Calculated properties

compound, space group, case, expt., functional, remark, result
NbO₄Y, P2₁, -, NbO4Y (C2/c): optical gap 4.4 eV (luminescence excitation spectrum), TPSS, -, calculated energy band gap 2.48 eV
ScHfFe4, F-43m, -1.5% biaxial strain in the (110) plane, -, PBEsol, doubtful, E_strain 6.177 meV/atom
HfSi₄Ta₃, Pm, -, -, rev-vdW-DF2, -, electronic DOS in a window of about ±0.2 eV centered on the Fermi energy 0.506 states/eV per atom
HgS, P6₃mc, shear strain of +2.25% between the [11-20] and [1-100] directions, -, PBEsol, -, average nearest-neighbor distance ⟨dNN⟩ 2.548 angstrom; minimum distance from Hg to its nearest neighbors 2.548 angstrom; largest Hg–ligand distance in the first coordination shell 2.556 angstrom
F₆NaNiRh, P4₂nm, -, -, PBE+U, -, net magnetic moment μ 0.22 Bohr magnetons per atom
wurtzite AlP, -, -, AlP (phase not stated): band gap 2.5 eV (rounded value), GW (G0W0@PBE), -, calculated energy band gap 2.81 eV
MoTe₄W, -, isolated sheet, -, rev-vdW-DF2, -, E_vac − EF 4.64 eV
CaCo₂O₅Sr, Pmmm, "-2.4% (001) biaxial strain, out-of-plane dimension fixed", -, PBEsol, -, net magnetic moment μ 0.55 Bohr magnetons per atom
L10 AuCu, P4/mmm, +0.5% biaxial strain in the (001) plane, -, EAM (force field), without LO-TO splitting, top zone-centre optical mode 214 cm⁻¹
GeNi₂, P6₃/mmc, under 10 GPa pressure, -, LDA, "doubtful: the average over energy may be far from the value at the Fermi level itself, and can even change the other way", electronic DOS in a window of about ±0.2 eV centered on the Fermi energy 0.575 states/eV per atom
Bi₂GeTe₄, -, isolated sheet, -, r2SCAN, doubtful, ionisation energy 5.35 eV
TaNb3Mo2C3, P3m1, -, -, r2SCAN, -, electronic DOS in a window of about ±0.2 eV centered on the Fermi energy 0.384 states/eV per atom
Co₄GeSi₃, Pm, -, -, PET-OMat-S (machine-learned potential), -, ΔHf -0.42 eV per atom
O₆RuSr₂Zr, P4/mmm, under 10 GPa pressure, -, r2SCAN, doubtful, electronic DOS in a window of about ±0.2 eV centered on the Fermi energy 0.179 states/eV per atom; spin polarization around the Fermi energy -90.19 %
1T-HfS₂, P-3m1, -, -, PBE+D3(BJ), -, volume per atom 21.6 Å³/atom
AgBr₆Cs₂Sb, I4/mmm, -, "AgBr6Cs2Sb (double perovskite, Fm-3m): band gap 1.64 eV (indirect)", PBEsol, -, calculated energy band gap 0.63 eV
Ag₄Bi₂Na, R-3m, -, -, PBE+D3(BJ), -, calculated energy band gap 0.00 eV
BaCsSb₄, Pm, (100) in-plane biaxial strain of +1%, -, revPBE+D3(BJ), -, calculated energy band gap 0.00 eV
AuAg9InSb, Pm, -, -, vdW-DF-cx, -, calculated energy band gap 0.00 eV
Ti2TaVC4, C2/m, -4.5% biaxial strain in the (001) plane, -, PBEsol, -, electronic DOS in a window of about ±0.2 eV centered on the Fermi energy 0.348 states/eV per atom; E_strain 94.69 meV/atom; average in-plane stress (tensile positive) -35.56 GPa
SbB7P8, Pmm2, -, -, r2SCAN+D3(BJ), -, volumetric mass density 2.729 g/cm³; average nearest-neighbor distance ⟨dNN⟩ 1.883 angstrom; unit-cell parameter a 3.256 angstrom; lattice constant b 7.010 angstrom; cell length c 11.87 angstrom; Sb-site bond length averaged over the 3 nearest neighbours 2.385 angstrom
In3AlP2As2, Cm, -, -, HSE06@PBE, -, calculated minimum direct band gap 1.281 eV
ClMn₂P, P3m1, alternating spin-up and spin-down (11-20) planes, -, PBEsol, -, volumetric mass density 5.067 g/cm³; average nearest-neighbor distance ⟨dNN⟩ 2.242 angstrom
Br₂Pb, P4₂/mnm, -, -, PBEsol, doubtful, conduction-band effective mass 0.30 m₀
S₄TeZn₅, I-4m2, (001) in-plane biaxial strain of +0.5%, -, PBEsol, -, strain along the (001) plane normal -0.583 %
GaP, P-6m2, under 1.5 GPa pressure, -, GFN1-xTB (tight binding), -, enthalpy relative to the P63/mmc phase -9.190 meV/atom
Ge₂PdPt₃Si₂, Pm, with the lattice vectors of PdNi₃Ge₂Si₂, -, PBE, -, electronic DOS in a window of about ±0.2 eV centered on the Fermi energy 0.217 states/eV per atom
InGaS3, C2/m, -, InGaS3 (P61): band gap 2.73 eV (imaging spectroscopic ellipsometry), HSE06@PBE, -, calculated energy band gap 1.08 eV
GeSi, Pmma, under 1.5 GPa pressure, -, SCAN, -, calculated minimum direct band gap 0.771 eV
LaTe, Fm-3m, with the lattice vectors of YTe, -, PBE, -, second-order elastic constant C44 3.18 GPa
Sr2MgB2Se6, C2/m, -, -, PBEsol, -, lowest q = 0 optical phonon frequency ν_opt (minus sign if imaginary) -60.42 cm⁻¹
MnFe2Co3, P4/mmm, -, -, PET-OMat-S (machine-learned potential), -, second-order elastic constant C44 112.8 GPa